First-principles data

crystal, symmetry, case, functional, remark, result, lab value
Cu2ZnGeSe3Te, Cm, -, WC, doubtful: it includes the strain energy of another functional's geometry, energy of formation -0.3 eV/atom, -
B2 FeSi, -, P = 6 GPa, PBEsol, without LO-TO splitting, top optical phonon 350 cm-1, "FeSi (cubic B20, P213) at ambient pressure: highest zone-centre phonon 436 cm⁻¹ (Raman scattering)"
Hf2 Se2 Te4 W1, P3m1, -, r2SCAN, -, density of states within about 0.2 eV of the Fermi level 0.257 states/eV per atom, -
ferroelectric LiNbO3, R3c, at 6 GPa, HSE06, -, volume 10 Å³/atom, "LiNbO3 (R3c) at ambient pressure: volume 10.62 Å³/atom (293 K, diffraction)"
HfTiW4, F-43m, -, PET-OMat-S (machine-learned potential), -, highest zone-centre vibration of the computed cell 280.2 cm⁻¹, -
B4 Hf1 V1, Pmmm, 1/1 SL, TPSS, -, volume 9 Å³/atom, -
Au1 Ni2 Pt3, P4/mmm, P = 2.5 GPa, HSE06, -, calculated band gap 0.0 eV, -
Ge1 Si6 Sn1, P-42m, -2.4% (001) biaxial strain, GFN1-xTB (tight binding), -, volume 23 Å³/atom, -